Calculated properties

- C18H4I4N4S4 in P-1: DFT (LDA) (remark: doubtful: it includes the strain energy of another functional's geometry) formation energy per atom 0.12 eV atom⁻¹
- C6H18Cr2N12 in R-3, +1.6% uniaxial strain along [1-100], other dimensions held: r2SCAN+rVV10 highest spin moment of any atom 2.699 μ_B, E_strained − E_unstrained 0.240 meV/atom, uniaxial stress (tension positive) 0.461 GPa
- MoNiCuAl in P4mm, +2% biaxial strain in the (100) plane, other dimensions held: DFT-PBEsol nearest-neighbor distance averaged over all atoms 2.551 angstrom, minimum first-shell distance around Al 2.483 angstrom, longest Al bond length in the first coordination shell 2.762 angstrom
- MgCdZnSe3 in Imm2: PBEsol+D3(BJ) volume 24.6 Å3/atom
- Hf4Fe3Co in Pmmm: DFT-PBEsol D_calc 13.15 g/cm³, nearest-neighbor distance averaged over all atoms 2.677 angstrom, unit-cell edge length a 3.093 angstrom, unit-cell parameter b 4.385 angstrom, lattice parameter c 8.759 angstrom, mean bond length between the Co site and its 14 nearest neighbours 2.862 angstrom
- gallium vanadate in P1: SOGGA harmonic average of the effective mass of holes over crystal directions 4.071 m_e
- Sr2CoGa2O6 in C2/m: DFT-PBEsol volume 13.5 Å3/atom
- NbIrCuAl in P42/mmc: DFT-r2SCAN unit-cell edge length a 4.495 angstrom, lattice parameter c 5.817 angstrom, D_calc 10.61 g/cm³, nearest-neighbor distance averaged over all atoms 2.677 angstrom
- CrSeBr in C2/m, spins parallel: GAM magnetic moment per atom 1.00 μB per atom
- CaLa2Zn6 in P6/mmm: PET-OMat-S (machine-learned potential) K_0 45 GPa
- FeSi-type chromium monogermanide, -2% biaxial strain in the (001) plane: rSCAN density of electronic states g(E) within roughly 0.2 eV on either side of the Fermi level 0.612 states/eV per atom, near-E_F spin polarization -11.42 %, highest spin moment of any atom 1.980 μ_B
- stannite copper cadmium germanium selenide, -1% biaxial strain in the (001) plane: PBEsol+D3(BJ) E_strained − E_unstrained 1.035 meV/atom, mean in-plane stress σ_∥ (positive = tensile) -0.693 GPa
- ilmenite-type magnesium metagermanate in R-3: MACE-MPA-0+D3(BJ) (machine-learned potential) formation energy per atom -2.39 eV atom⁻¹ [lab value: MgGeO3 (phase not stated): formation enthalpy = -1208.3 kJ/mol (298 K)]
- BaGe3Te4 in Pm: DFT-PBEsol median optical transition energy E_med 1.796 eV
- Fe2PtNiN in P4/mmm, at 10 GPa: DFT (LDA) density of electronic states g(E) within roughly 0.2 eV on either side of the Fermi level 0.938 states/eV per atom, near-E_F spin polarization -56.12 %, highest spin moment of any atom 2.404 μ_B
- C2N2O6S2 in C2/c, at 1.5 GPa: HSE06+D3(BJ) calculated E_g^dir 5.352 eV
- La2NiZnO6 in R-3: DFT (LDA) calculated E_g^dir 0.912 eV
- OsS2I12 in C2/m: r2SCAN+rVV10 magnetic moment per atom 0.13 μB per atom
- Mo5Ga2C3 in R-3m: DFT-PBEsol density of electronic states g(E) within roughly 0.2 eV on either side of the Fermi level 0.625 states/eV per atom
- LuIrAl in P-62m, -3.6% biaxial strain in the (0001) plane, other dimensions held: DFT-PBEsol (remark: without LO-TO splitting) top zone-centre optical mode 392 cm^-1
- CoPtTi2Si4 in Pm: vdW-DF-cx density of electronic states g(E) within roughly 0.2 eV on either side of the Fermi level 0.553 states/eV per atom
- Pt2B in P63/mmc: MACE-MPA-0 (machine-learned potential) volume 13.2 Å3/atom
- wollastonite-type calcium metagermanate, +0.8% biaxial strain in the (001) plane: PET-OMAD-S (machine-learned potential) volume 14.5 Å3/atom [lab value: unstrained CaGeO3 (P-1): volume = 14.31 Å³/atom (diffraction)]
- Mg2HfZrRh2Ga2 in Fmm2: PET-MAD-S 1.6 (machine-learned potential) polycrystalline shear modulus in the Voigt-Reuss-Hill approximation 45.00 GPa, isotropic Young's modulus in the Voigt–Reuss–Hill (VRH) scheme 116.5 GPa, max. Γ phonon freq. (computed cell) 303.0 cm^-1, energy relative to the P-4m2 ordering with 100% unlike pairs 16.10 meV/atom, Poisson's ratio ν_H in the Hill approximation 0.294, polycrystalline P-wave velocity 4.404 km s⁻¹